DFT results

r²SCAN+rVV10 predicts that disilver dimolybdate (Ag2Mo2O7) in P2_1/c has a volume of 13.2 Å^3/atom. In experiments on Ag2Mo2O7 (P-1), the volume is 13.36 Å³/atom (diffraction).
r²SCAN predicts that potassium trichloride (KCl3) in Pnnm has a volume of 29.9 Å^3/atom.
r²SCAN+rVV10 gives CsLuCdTe3 in Cmcm a volume of 36.1 Å^3/atom. Experimentally, it has a volume of 36.40 Å³/atom (293 K, diffraction).
r²SCAN gives Na12Sn2Te3 in P-3m1 a volume of 31.7 Å^3/atom.